First-principles data

formula  space group  experimental value  functional  remark  result
Au<sub>3</sub>Mn  I4/mmm  -  GGA-PBE  -  largest site-resolved magnetic moment 4.11 μB; volume magnetization μ<sub>0M</sub> 0.00 T; absolute value of the spin polarization at E<sub>F</sub> 0.0 %; FM stabilisation energy against the most favourable competing order 0.0 meV per magnetic atom
Br<sub>6</sub>Rb<sub>2</sub>Tc  Fm-3m  -  r2SCAN+rVV10  -  largest site-resolved magnetic moment 2.20 μB; volume magnetization μ<sub>0M</sub> 0.00 T; FM stabilisation energy against the most favourable competing order -13 meV per magnetic atom
IrNa<sub>2</sub>O<sub>4</sub>  P-1  -  r2SCAN meta-GGA  -  largest site-resolved magnetic moment 0.92 μB; volume magnetization μ<sub>0M</sub> 0.00 T; FM stabilisation energy against the most favourable competing order -135 meV per magnetic atom
Gd3Ni2  Pnma  Gd3Ni2 (C2/m): net moment = 4.2 μB/atom (at 5 K, by magnetisation, on a polycrystal)  GGA-PBE  -  largest site-resolved magnetic moment 7.00 μB; volume magnetization μ<sub>0M</sub> 0.00 T; absolute value of the spin polarization at E<sub>F</sub> 0.0 %; FM stabilisation energy against the most favourable competing order -10 meV per magnetic atom
LiCu2F4  C2/m  -  r2SCAN meta-GGA  the magnetic order is undecided  largest site-resolved magnetic moment 0.42 μB; volume magnetization μ<sub>0M</sub> 0.15 T; absolute value of the spin polarization at E<sub>F</sub> 100 %; FM stabilisation energy against the most favourable competing order 2 meV per magnetic atom
Co<sub>16</sub>In<sub>8</sub>ScZr<sub>7</sub>  I4mm  -  r2SCAN meta-GGA  -  largest site-resolved magnetic moment 1.43 μB; volume magnetization μ<sub>0M</sub> 0.00 T; absolute value of the spin polarization at E<sub>F</sub> 3 %; FM stabilisation energy against the most favourable competing order -86 meV per magnetic atom
Mn<sub>4</sub>Na<sub>3</sub>Sb<sub>4</sub>  I4mm  -  r2SCAN meta-GGA  -  largest site-resolved magnetic moment 4.09 μB; volume magnetization μ<sub>0M</sub> 0.00 T; absolute value of the spin polarization at E<sub>F</sub> 0.0 %; FM stabilisation energy against the most favourable competing order -195.3 meV per magnetic atom
NiVF6  R-3  -  r2SCAN+U  -  largest site-resolved magnetic moment 1.75 μB; volume magnetization μ<sub>0M</sub> 0.00 T; FM stabilisation energy against the most favourable competing order -8.2 meV per magnetic atom
Ga<sub>2</sub>Mn<sub>2</sub>Th  I4/mmm  -  r2SCAN meta-GGA  -  largest site-resolved magnetic moment 3.71 μB; volume magnetization μ<sub>0M</sub> 0.00 T; absolute value of the spin polarization at E<sub>F</sub> 0.0 %; FM stabilisation energy against the most favourable competing order -161 meV per magnetic atom
O<sub>6</sub>Rh<sub>2</sub>Y  P-31m  -  r2SCAN meta-GGA  the magnetic order is undecided  largest site-resolved magnetic moment 0.68 μB; volume magnetization μ<sub>0M</sub> 0.00 T; FM stabilisation energy against the most favourable competing order -1 meV per magnetic atom
Cu<sub>3</sub>Ti<sub>2</sub>  I4/mmm  -  r2SCAN meta-GGA  -  largest site-resolved magnetic moment 0.48 μB; volume magnetization μ<sub>0M</sub> 0.00 T; absolute value of the spin polarization at E<sub>F</sub> 0.0 %; FM stabilisation energy against the most favourable competing order -3 meV per magnetic atom
CsFe<sub>2</sub>O<sub>4</sub>Rb  I-4  -  r2SCAN meta-GGA  -  largest site-resolved magnetic moment 3.49 μB; volume magnetization μ<sub>0M</sub> 0.00 T; FM stabilisation energy against the most favourable competing order -478 meV per magnetic atom